NbSe2Br2 (P-1): calculated and measured properties

Volume. Measurements give 26.08 Å³/atom (diffraction) and 26.08 Å³/atom (293 K, diffraction). Calculations give 25.34 Å³/atom with PBE+D3(BJ), 30.96 Å³/atom with GGA-PBE, 26.61 Å³/atom with rVV10, 26.55 Å³/atom with r2SCAN+D4, 26.47 Å³/atom with rev-vdW-DF2, 25.65 Å³/atom with SevenNet-l3i5+D3(BJ) (machine-learned potential), 26.38 Å³/atom with r2SCAN+D3(BJ)-ATM, 24.48 Å³/atom with HSE06+D3(BJ), 24.48 Å³/atom with HSE06+D3, 25.29 Å³/atom with PET-OMat-S+D3(BJ) (machine-learned potential), 26.08 Å³/atom with r2SCAN+D3(BJ), 25.62 Å³/atom with vdW-DF-cx and 26.1 Å³/atom with r2SCAN+rVV10.